Simulation summary

ordered Rb0.5Na1.5AuSb (Pm) by r²SCAN+rVV10 shifted to the HSE06 gap → refractive index at 589 nm (along b) 2.83, refractive index at 589 nm (at 34° from a) 3.17, refractive index at 589 nm (at 48° from c) 5.41
Mg3N2 (R-3c) by r²SCAN shifted to the HSE06 gap → refractive index at 589 nm (across c) 2.32, refractive index at 589 nm (along c) 2.56 [experimental value: Mg3N2 (Ia-3): refractive index 2.3 (film, at 886 nm, spectroscopic ellipsometry)]
DyErGeCl2 (P3m1) by r²SCAN+rVV10 shifted to the HSE06 gap → refractive index at 589 nm (across c) 2.21, refractive index at 589 nm (along c) 3.15
Ba2VN3 (Cmce) by r²SCAN shifted to the HSE06 gap → refractive index at 589 nm (along a) 2.77, refractive index at 589 nm (along b) 2.76, refractive index at 589 nm (along c) 2.82
Zr3Pt4Sb4 (I-42m) by r²SCAN shifted to the HSE06 gap → refractive index at 589 nm (across c) 5.40, refractive index at 589 nm (along c) 5.28
NdGdCu2O2S2 (P4mm) by r²SCAN shifted to the HSE06 gap → refractive index at 589 nm (across c) 2.69, refractive index at 589 nm (along c) 2.55
YMgTiS4 (Imma) by r²SCAN shifted to the HSE06 gap → refractive index at 589 nm (along a) 3.32, refractive index at 589 nm (along b) 2.65, refractive index at 589 nm (along c) 2.84
SrPuIrO6 (P-31c) by r²SCAN shifted to the HSE06 gap → refractive index at 589 nm (across c) 3.46, refractive index at 589 nm (along c) 2.43
C15H11BrO2S (P-1) by r²SCAN+rVV10 shifted to the HSE06 gap → refractive index at 589 nm (at 19° from b) 1.63, refractive index at 589 nm (at 35° from a) 1.98, refractive index at 589 nm (at 26° from c) 2.32
CsCrP2Se7 (C2) by r²SCAN+rVV10 shifted to the HSE06 gap → refractive index at 589 nm (perpendicular to the ab plane) 2.52, refractive index at 589 nm (along b) 2.84, refractive index at 589 nm (along a) 2.94
C8H4N4O2Pb (C2221) by r²SCAN+rVV10 shifted to the HSE06 gap → refractive index at 589 nm (along a) 1.85, refractive index at 589 nm (along b) 2.14, refractive index at 589 nm (along c) 1.79
Rb2MoO2S2 (C2/c) by r²SCAN+rVV10 shifted to the HSE06 gap → refractive index at 589 nm (nearly perpendicular to the bc plane) 1.96, refractive index at 589 nm (along b) 2.13, refractive index at 589 nm (at 4° from c) 2.41
Li(NH3)At (P21) by r²SCAN shifted to the HSE06 gap + SOC → refractive index at 589 nm (along b) 1.84, refractive index at 589 nm (perpendicular to the ab plane) 1.88, refractive index at 589 nm (along a) 1.90
KLiScCl5 (C2/c) by r²SCAN+rVV10 shifted to the HSE06 gap → refractive index at 589 nm (at 6° from c) 1.71, refractive index at 589 nm (along b) 1.73, refractive index at 589 nm (nearly perpendicular to the bc plane) 1.73
ZnMo2O4 (P1) by r²SCAN+U shifted to the HSE06 gap → refractive index at 589 nm (at 13° from c) 2.37, refractive index at 589 nm (at 36° from b) 2.40, refractive index at 589 nm (at 3° from a) 2.41
PmCu3S3 (R-3) by r²SCAN shifted to the HSE06 gap → refractive index at 589 nm (across c) 3.19, refractive index at 589 nm (along c) 3.56
Ba4Mn3O10 (Cmce) by r²SCAN+U shifted to the HSE06 gap → refractive index at 589 nm (along a) 2.22, refractive index at 589 nm (along b) 2.30, refractive index at 589 nm (along c) 2.28
SrRhH5 (Pbcm) by r²SCAN shifted to the HSE06 gap → refractive index at 589 nm (along a) 2.46, refractive index at 589 nm (along b) 2.40, refractive index at 589 nm (along c) 2.43
NaMn(CO3)2 (P-1) by r²SCAN+U shifted to the HSE06 gap → refractive index at 589 nm (at 46° from c) 1.60, refractive index at 589 nm (another way at 46° from c) 1.92, refractive index at 589 nm (at 21° from a) 2.08
KBePO4 (Pna21) by r²SCAN shifted to the HSE06 gap → refractive index at 589 nm (along a) 1.57, refractive index at 589 nm (along b) 1.56, refractive index at 589 nm (along c) 1.56
KCoFe(PO4)2 (P21/c) by r²SCAN+U shifted to the HSE06 gap → refractive index at 589 nm (nearly perpendicular to the bc plane) 1.73, refractive index at 589 nm (along b) 1.75, refractive index at 589 nm (at 4° from c) 1.77
C17H17NO5 (P-1) by r²SCAN+rVV10 shifted to the HSE06 gap → refractive index at 589 nm (at 7° from b) 1.66, refractive index at 589 nm (at 32° from a) 1.71, refractive index at 589 nm (at 34° from c) 1.95
RbLiPdCl6 (P312) by r²SCAN+rVV10 shifted to the HSE06 gap → refractive index at 589 nm (across c) 2.16, refractive index at 589 nm (along c) 2.06
Ca3CoScO6 (R-3c) by r²SCAN+U shifted to the HSE06 gap → refractive index at 589 nm (across c) 2.01, refractive index at 589 nm (along c) 2.13
VO2 (Cc) by r²SCAN+U shifted to the HSE06 gap → refractive index at 589 nm (at 24° from a) 2.64, refractive index at 589 nm (at 22° from c) 2.91, refractive index at 589 nm (along b) 3.56 [experimental value: VO2 (P21/c): refractive index 2.76 (at 3400 nm)]
RbCuMnTe2 (I-4m2) by r²SCAN+rVV10 shifted to the HSE06 gap → refractive index at 589 nm (across c) 2.85, refractive index at 589 nm (along c) 2.66
CaSn3(P2O7)2 (P21/c) by r²SCAN shifted to the HSE06 gap → refractive index at 589 nm (at 5° from c) 1.86, refractive index at 589 nm (nearly perpendicular to the bc plane) 2.06, refractive index at 589 nm (along b) 2.26
CsTl2AlF6 (R-3m) by r²SCAN shifted to the HSE06 gap → refractive index at 589 nm (across c) 1.66, refractive index at 589 nm (along c) 1.65
K3(B12H12)Cl (R-3m) by r²SCAN shifted to the HSE06 gap → refractive index at 589 nm (across c) 1.78, refractive index at 589 nm (along c) 1.77
C22H10N8PtS8 (P-1) by r²SCAN+rVV10 shifted to the HSE06 gap → refractive index at 589 nm (at 53° from b) 2.08, refractive index at 589 nm (at 32° from a) 2.83, refractive index at 589 nm (at 41° from b) 4.53
LaBiSnO6 (P-31c) by r²SCAN shifted to the HSE06 gap → refractive index at 589 nm (across c) 2.06, refractive index at 589 nm (along c) 2.00
CsTiF4 (P4/nmm) by r²SCAN+U shifted to the HSE06 gap → refractive index at 589 nm (across c) 1.53, refractive index at 589 nm (along c) 1.57